First-principles data

r2SCAN+D3(BJ) run on In₆Se₅S, sheet, uniaxial ε = -2% along the shortest lattice translation (remark: doubtful) finished: hole effective mass m_h* harmonically averaged over directions = 3.164 mₑ
DFT (LDA) run on Al₃As₂Sb (P3m1) finished: hole effective mass m_h* harmonically averaged over directions = 0.214 mₑ
DFT-PBE run on scandium niobate (P4̄m2) finished: hole effective mass m_h* harmonically averaged over directions = 1.295 mₑ
DFT (LDA) run on M'-yttrium tantalate (P2/c), +1% equibiaxial strain in (010) finished: hole effective mass m_h* harmonically averaged over directions = 1.931 mₑ
GFN1-xTB (tight binding) run on willemite-II silicon nitride, +1% equibiaxial strain in (001) (remark: doubtful) finished: hole effective mass m_h* harmonically averaged over directions = 2.439 mₑ
DFT-PBEsol run on BaSrZr2O6 (Amm2), +3% biaxial strain in the (001) plane (remark: doubtful) finished: hole effective mass m_h* harmonically averaged over directions = 1.270 mₑ
DFT-r2SCAN run on ZnTe (F-43m) finished: hole effective mass m_h* harmonically averaged over directions = 0.226 mₑ, melting point = 1417 K; vs measured: hole mass 0.6 m_e (300 K), melting point 1568 K (handbook value)
DFT-r2SCAN run on YGa2N3 (C2/c) finished: hole effective mass m_h* harmonically averaged over directions = 0.483 mₑ
DFT (LDA) run on TaRbCs₂O₈ (I4̄2m), +3% equibiaxial strain in (001) (remark: doubtful) finished: hole effective mass m_h* harmonically averaged over directions = 5.064 mₑ
PW91 run on Ti₂InRbO₆ (I4̄2m), external pressure of 4 GPa finished: hole effective mass m_h* harmonically averaged over directions = 1.295 mₑ
WC run on Ge3N2O3 (Cmc21) (remark: doubtful) finished: hole effective mass m_h* harmonically averaged over directions = 0.721 mₑ
DFT-PBE run on Mn2SnMoO7 (Cm), +2% biaxial strain in the (001) plane (remark: doubtful) finished: hole effective mass m_h* harmonically averaged over directions = 2.375 mₑ
GFN1-xTB (tight binding) run on TiSi₄C₅ (I4̄m2) finished: hole effective mass m_h* harmonically averaged over directions = 1.097 mₑ, G_VRH = 92.61 GPa, polycrystalline Young's modulus (Hill) = 238.7 GPa, elastic stiffness c11 = 373.0 GPa, elastic stiffness c12 = 72.30 GPa
DFT-PBEsol run on Ba₃GeSe₄ (P4/mmm) finished: hole effective mass m_h* harmonically averaged over directions = 0.514 mₑ, G_VRH = 22.97 GPa, polycrystalline Young's modulus (Hill) = 58.38 GPa, elastic stiffness c11 = 73.66 GPa, elastic stiffness c12 = 41.54 GPa
r2SCAN+D3(BJ)-ATM run on Zn₂CdMg₂Te₅ (Imm2) finished: hole effective mass m_h* harmonically averaged over directions = 0.383 mₑ
mBJ run on SnMg₃Ge₂Si₂N₈ (P1) finished: hole effective mass m_h* harmonically averaged over directions = 2.105 mₑ
PBE+D3(BJ) run on Al₄Te₂SeS (P3m1), -2% uniaxial deformation along [11̄00] finished: hole effective mass m_h* harmonically averaged over directions = 0.309 mₑ, energy relative to the unstrained structure = 2.621 meV per atom, uniaxial tensile stress (negative in compression) = -1.564 GPa
DFT-PBEsol run on TiHfLaNaO₆ (F4̄3m) (remark: doubtful) finished: hole effective mass m_h* harmonically averaged over directions = 1.350 mₑ
DFT-PBE run on SnSiO₄ (Cmmm) finished: hole effective mass m_h* harmonically averaged over directions = 1.469 mₑ
DFT-PBEsol run on Re₂O₄Cl₅ (P1), +1.5% equibiaxial strain in (001) (remark: doubtful) finished: hole effective mass m_h* harmonically averaged over directions = 5.495 mₑ
DFT-r2SCAN run on K3InCl6 (Fm-3m), at 4.5 GPa (remark: doubtful) finished: hole effective mass m_h* harmonically averaged over directions = 1.713 mₑ
optB88-vdW run on orthorhombic ZnSiN2 (Pna21), +1.5% uniaxial strain along [100] finished: hole effective mass m_h* harmonically averaged over directions = 1.171 mₑ, energy relative to the unstrained structure = 2.012 meV per atom, uniaxial tensile stress (negative in compression) = 4.441 GPa
r2SCAN+D3(BJ)-ATM run on tetragonal copper(I) sulfide, uniaxial ε_[110] = +1%, ε_⊥ = 0 (remark: doubtful) finished: hole effective mass m_h* harmonically averaged over directions = 0.996 mₑ; vs measured: unstrained Cu2S (α, orthorhombic): hole mass 1.8 m_e
r2SCAN+rVV10 run on Ti₂ZrBa₃O₉ (Pmm2), external pressure of 1.5 GPa (remark: doubtful) finished: hole effective mass m_h* harmonically averaged over directions = 1.329 mₑ
DFT-PBE run on Sb₈Se₆Te₅S, sheet, +1% equibiaxial in-plane strain finished: hole effective mass m_h* harmonically averaged over directions = 0.254 mₑ
DFT-PBE run on Zn₂Mg₃O₅ (R3̄m), external pressure of 2 GPa finished: hole effective mass m_h* harmonically averaged over directions = 1.191 mₑ
MS2 run on Mo₂W₂S₅Se₃, sheet, uniaxial strain ε_yy = +2.4%, y in-plane and ⊥ shortest lattice vector finished: hole effective mass m_h* harmonically averaged over directions = 2.358 mₑ
DFT-PBEsol run on TiZrSn₂O₆ (Pmm2), +3% uniaxial deformation along [010] finished: hole effective mass m_h* harmonically averaged over directions = 0.482 mₑ, energy relative to the unstrained structure = 5.123 meV per atom, uniaxial tensile stress (negative in compression) = 4.217 GPa
DFT-PBE run on Cd₂Be₂Se₃Te (Pmm2) (remark: doubtful) finished: hole effective mass m_h* harmonically averaged over directions = 0.519 mₑ
optB88-vdW run on PbSnO2, sheet, +2% uniaxial strain in its plane, at right angles to a shortest lattice vector, other dimensions held finished: hole effective mass m_h* harmonically averaged over directions = 3.972 mₑ
GFN1-xTB (tight binding) run on GeSi₂N₄ (Pm), -2% uniaxial deformation along [001] finished: hole effective mass m_h* harmonically averaged over directions = 2.022 mₑ, energy relative to the unstrained structure = 2.747 meV per atom, uniaxial tensile stress (negative in compression) = -3.671 GPa
rev-vdW-DF2 run on iodine trifluoride (Cmc2₁) finished: hole effective mass m_h* harmonically averaged over directions = 1.420 mₑ